DFT results

r²SCAN+rVV10 run on AuI2Cl (P-42_1m) finished: formation energy per atom = -0.2 eV/atom
DD-r²SCANH with spin-orbit coupling run on K3Nb(O2)4 (I-42m) finished: calculated energy band gap = 7.0 eV
r²SCAN+rVV10 run on SrMn2P2 (P-3m1) finished: formation energy per atom = -1.0 eV/atom
r²SCAN+rVV10 run on Pb3O2(OH)2 (C2/c) finished: calculated density = 8.32 g/cm³, cohesion energy = 4.01 eV/atom [lab value: Pb3O2(OH)2 (P-421c): density = 7.41 g/cm³]
r²SCAN+rVV10 run on Tl2Ag2ThTe4 (C2/m) finished: total magnetic moment per atom = 0.0 μB/atom
r²SCAN with the coupling to phonons run on Sc3AlO (Pm-3m) finished: γ (r2SCAN) = 10.63 mJ/(mol K²)
DFT (r2SCAN) run on CaPt2B (P6_222) finished: formation energy per atom = -0.9 eV/atom
DFT (r2SCAN) run on La2Pd2I (C2/m) finished: calculated density = 6.94 g/cm³, E_hull (compound itself excluded from the hull) = 63 meV atom⁻¹, cohesion energy = 4.51 eV/atom, Fermi-level density of states = 0.58 per eV per atom
DFT (PBEsol) run on Li3Ge2Cl7 (P1) finished: calculated lowest direct bandgap = 3.45 eV
hybrid DFT (HSE06) run on LiMg2Ta3O10 (Amm2) finished: formation energy per atom = -2.9 eV/atom
r²SCAN+rVV10 run on TlCrSn2Se6 (C2/m) finished: formation energy per atom = -0.6 eV/atom
linear response in PBEsol run on SnTaS2 (P-6m2) finished: electron-phonon coupling parameter λel-ph = 0.40 [lab value: SnTaS2 (P63/mmc): electron–phonon coupling constant = 0.66 (by McMillan's formula, McMillan formula from Tc and Debye temperature)]